First-principles data

According to AM05, Sn4Zn4Se7Te in P3m1 has an electronic density of states near the Fermi level (within about 0.4 eV) of 0.241 states/eV per atom.

At the DFT (r2SCAN) level, UAu2Si2 in I4/mmm shows an electronic density of states near the Fermi level (within about 0.4 eV) of 0.542 states/eV per atom and a highest spin magnetic moment among all atomic sites of 2.607 μ_B. In experiments on it, the ordered moment is 0.9 μB (tetragonal ThCr2Si2 type, single crystal, for U, 2 K, single-crystal neutron diffraction with bulk magnetization).

According to DFT (r2SCAN), C12H16Cl2AgN4O8 in P-1 has an electronic density of states near the Fermi level (within about 0.4 eV) of 0.066 states/eV per atom.

According to WC, ScMn₆Al₂Ge₄ in P6̄m2 (no spin) has an electronic density of states near the Fermi level (within about 0.4 eV) of 1.247 states/eV per atom.

At the DFT (r2SCAN) level, In₇N₃As₃Sb in Imm2 shows an electronic density of states near the Fermi level (within about 0.4 eV) of 0.127 states/eV per atom.

According to DFT (r2SCAN), Ta₃PtS₄Te₄ in R3m has an electronic density of states near the Fermi level (within about 0.4 eV) of 0.587 states/eV per atom.

At the DFT (r2SCAN) level, ScCrB4 in Cmmm shows an electronic density of states near the Fermi level (within about 0.4 eV) of 0.214 states/eV per atom.

At the mBEEF level, LaMnPtGe2 in I-4m2 (-2% biaxial strain in the (001) plane) shows an electronic density of states near the Fermi level (within about 0.4 eV) of 0.417 states/eV per atom and a highest spin magnetic moment among all atomic sites of 3.866 μ_B.

At the rev-vdW-DF2 level, WSi2 in Pnma (-0.8% biaxial strain in the (001) plane) shows an electronic density of states near the Fermi level (within about 0.4 eV) of 0.105 states/eV per atom.

At the rMS-RPBEl level, InB₇P₆As₂ in P3m1 (+1.6% biaxial strain in the (0001) plane, other dimensions held) shows an electronic density of states near the Fermi level (within about 0.4 eV) of 0.113 states/eV per atom.

At the rev-vdW-DF2 level, TaIrSi in Pnma shows an electronic density of states near the Fermi level (within about 0.4 eV) of 0.309 states/eV per atom.

At the hybrid DFT (HSE06) level, TaTi₃Al₈ in Cm shows an electronic density of states near the Fermi level (within about 0.4 eV) of 0.292 states/eV per atom.

At the r2SCAN+rVV10 level, ZrMo₃S₂Te₆ in P3m1 (on the lattice of TiMo3S2Te6) shows an electronic density of states near the Fermi level (within about 0.4 eV) of 0.359 states/eV per atom.

At the DFT (PBEsol) level, BaMg₆Ag₄ in P6̄m2 (+4.5% shear strain between [11-20] and [0001]) shows an electronic density of states near the Fermi level (within about 0.4 eV) of 0.537 states/eV per atom, a strain-induced change in total energy of 2.103 meV per atom and a shear stress τ of 0.751 GPa.

At the v2-sregTM level, HfTiPt₃Ni₃ in Fmmm shows an electronic density of states near the Fermi level (within about 0.4 eV) of 0.509 states/eV per atom.

According to MS0, CaPdGa in P2₁/c has an electronic density of states near the Fermi level (within about 0.4 eV) of 0.379 states/eV per atom.